r2SCAN run on Cr2WMoO8 in P2 finished: ΔHf = -2.27 eV per atom
HSE06 run on Tl2PtI6 in P21/c finished: calculated Eg (direct) = 1.42 eV
r²SCAN+U run on MgV2O4 in I41/a finished: mean atomic volume = 10.7 Å3/atom; vs observed: MgV2O4 (Fd-3m): volume 10.66 Å³/atom (diffraction)
r2SCAN run on Pt4AlSi in R-3m finished: ΔHf = -0.86 eV per atom
HSEsol run on Cu2PdCl4 in C2/m finished: calculated Eg (direct) = 1.71 eV, mass per unit volume = 4.31 g/cm^3, E_compound − E_competing phases = 17 meV/atom
r²SCAN+rVV10 run on ordered RuSe0.5S1.5 in P21 finished: ΔHf = -0.67 eV per atom
Slack's formula on r²SCAN's elastic constants run on Na2SrCuF7 in Cmmm finished: phonon thermal conductivity at room temperature (Slack model) = 3.7 W m⁻¹ K⁻¹
r2SCAN run on ThPt3B in P4mm finished: ΔHf = -1.00 eV per atom
r²SCAN+U run on Fe8Ge3O16 in Cm finished: max. atomic moment = 3.87 μB, saturation magnetic polarisation Js = 0.31 T, energy of the lowest non-ferromagnetic order relative to the ferromagnetic state = -89 meV per magnetic atom
r2SCAN run on K3Ba3Bi2Sb in P-62m finished: mass per unit volume = 4.66 g/cm^3, cohesion energy = 2.66 eV per atom
r²SCAN+rVV10 run on Cs3SbS2F4 in P1 finished: mean atomic volume = 26.5 Å3/atom
r²SCAN+D4 run on (SeS7)2(I2) in P-1 finished: E_compound − E_competing phases = 23 meV/atom